r2SCAN+U run on Zn4MnO5 (space group P3m1) finished: energy of formation = -1.75 eV/atom
r2SCAN run on YMn2H6 (space group F-43m) finished: largest atomic moment = 4.17 μB, magnetisation = 0.00 T
PBE run on SmCrO3 (space group Pnma) (remark: 4f moments left out) finished: largest atomic moment = 2.25 μB, magnetisation = 0.00 T, lead of parallel spins over the best other order = -58 meV per magnetic atom
r2SCAN+U+V (U and V by linear response) run on Cr5SBr8 (space group C2/m), element: Cr finished: largest moment of an atom by r2SCAN+U+V = 3.62 μB
r2SCAN+U+rVV10 run on O3-sodium chromium oxide (space group R-3m) finished: energy of formation = -2.28 eV/atom; vs experiment: formation enthalpy -208.9 kcal/mol (298 K)
r2SCAN+D4 run on PClF2 (space group Pnma) finished: density = 2.08 g/cm³, energy above competing phases = 46 meV/atom
r2SCAN+D4 run on lanthanum sulfoiodide (LaSI) (space group P6_3mc) finished: net moment = 0.00 μB/atom
PBE0 run on NaCaFeF6 (space group P-31c) finished: band gap by PBE0 = 6.26 eV
r2SCAN run on LiZnAl3P4 (space group P-43m) finished: electronic permittivity by r2SCAN = 7.73
r2SCAN run on LuZrBi (space group I4/mmm) finished: energy of formation = -0.56 eV/atom
r2SCAN run on LiZnN (space group F-43m) finished: electronic permittivity by r2SCAN = 6.44
PBE run on Li6Ti2B6F5 (space group R-3m) finished: energy of formation = -1.86 eV/atom
r2SCAN run on LiCrH2 (space group P4/mmm) finished: density = 2.64 g/cm³, cohesive energy = 2.46 eV/atom, states at Fermi level = 0.32 per eV per atom
PBE run on CaNb2B6 (space group P6/mmm) finished: density = 5.45 g/cm³, cohesive energy = 6.51 eV/atom, states at Fermi level = 0.15 per eV per atom
r2SCAN run on Mn2GeSiTe6 (space group P31m) finished: energy of formation = -0.28 eV/atom
r2SCAN run on LiIn3W5O20 (space group Pc) finished: net moment = 0.00 μB/atom
r2SCAN+rVV10 run on Y2Mn3P2O2 (space group Cmcm) finished: volume = 15.7 Å³/atom
PBEsol+DMFT at 600 K, paramagnetic run on LaCr3O6 (space group C2/m), double counting: following, kelvin: 600 finished: gap of the paramagnet by DMFT = 2.5 eV, paramagnet's largest lasting local moment along one axis by DMFT = 2.9 μB, largest instantaneous local moment along one axis by DMFT = 3.05 μB
r2SCAN run on Hg4FeSe5 (space group Cm) finished: energy of formation = -0.24 eV/atom
r2SCAN with spin-orbit coupling run on SiHTe (space group R-3) finished: spin splitting at the valence edge in r2SCAN = 0.000 meV, Rashba coefficient of the valence edge in r2SCAN = 0.00 eV Å, spin splitting at the conduction edge in r2SCAN = 0.000 meV, Rashba coefficient of the conduction edge in r2SCAN = 0.00 eV Å, valley splitting of the valence edge in r2SCAN = 0.000 meV
r2SCAN+U run on Ba3Fe4MoO12 (space group R3) finished: density = 6.14 g/cm³, energy above competing phases = 96 meV/atom
r2SCAN+U run on CoMnF6 (space group C2/c) finished: net moment = 0.00 μB/atom
r2SCAN+rVV10 run on Li2ReI6 (space group P-62m) finished: density = 5.59 g/cm³, energy above competing phases = 65 meV/atom, cohesive energy = 2.79 eV/atom
r2SCAN0 run on α-caesium chloride (space group Pm-3m) finished: volume = 35.2 Å³/atom; vs experiment: volume 34.84 Å³/atom (diffraction)
r2SCAN run on niobium(IV) oxide (NbO2) (space group P6_3/mmc), spin polarisation off finished: energy of formation = -2.41 eV/atom; vs experiment: NbO2 (I41/a): formation enthalpy -799.3 kJ/mol (298 K)
r2SCAN+U+rVV10 run on CrTi2O6 (space group P42/mnm) finished: energy of formation = -2.85 eV/atom
r2SCAN run on LiMnTe2 (space group I-42d) finished: volume = 30.5 Å³/atom
r2SCAN+U run on CsCrF4 (space group P-1) finished: density = 4.05 g/cm³, energy above competing phases = 9 meV/atom
r2SCAN run on GdBiMn2O6 (space group Pmc21) (remark: the magnetic order is undecided) finished: net moment = 0.10 μB/atom
r2SCAN linear response run on ordered W0.5Mo0.5Cl3 (space group R3), transition: Curie finished: Curie-Weiss temperature by linear response = -456 K, magnon bandwidth by linear response = 90 meV
r2SCAN run on CaFeN2 (space group P-1) finished: net moment = 0.00 μB/atom
vdW-DF-cx run on tetragonal bismuth(III) oxyiodide finished: net moment = 0.00 μB/atom